Q: What does DFT (PBEsol) give for In2SiSTe2 in P3m1 (remark: doubtful: it relaxed to a cell whose proportions differ from the given one's by over 8%)?
A: The N(E) within ~0.2 eV of E_F is 0.420 states/eV per atom, the G_Hill is 12.93 GPa, the aggregate Young's modulus Y (VRH) is 35.38 GPa, the C11 is 77.30 GPa, the C12 is 40.34 GPa and the C13 is 36.04 GPa.

Q: What does r2SCAN meta-GGA give for CaF2-type Al₂Pt (under uniaxial strain of -2.4% in the [001] direction) (remark: without LO-TO splitting)?
A: The highest optical phonon frequency at Γ is 321 1/cm.

Task: estimate the r2SCAN+D3(BJ) result for Cu₂MgSiS₄ in I4̄2m (under biaxial strain of +2.25% in the (001) plane).
Answer: static relative permittivity 8.4

Q: What does DFT (PBEsol) give for InScS₂ in P6₃/mmc?
A: The G_Hill is 33.22 GPa, the aggregate Young's modulus Y (VRH) is 82.77 GPa, the C11 is 95.90 GPa, the C12 is 29.10 GPa and the C13 is 30.50 GPa.

Experimentally, IrSn (P63/mmc) has a volume of 19.05 Å³/atom (diffraction).
Task: estimate the r2SCAN meta-GGA result for IrSn in Cmcm.
Answer: V/N 19.4 Å³ per atom

Task: estimate the r2SCAN meta-GGA result for NbTa2W3 in P-3m1.
Answer: ΔE_f -0.06 eV atom⁻¹

Task: estimate the HSE06 hybrid DFT result for Ta2GeB in P63/mmc.
Answer: ΔE_f -0.61 eV atom⁻¹

Q: What does DFT (PBEsol) give for MnKSe₂ in I4̄m2?
A: The N(E) within ~0.2 eV of E_F is 0.400 states/eV per atom, the average band velocity magnitude at E_F is 3.489 10⁵ m/s, the spin polarisation in the vicinity of the Fermi level is 99.96 % and the maximum spin magnetic moment on a single atom is 3.648 μ_B.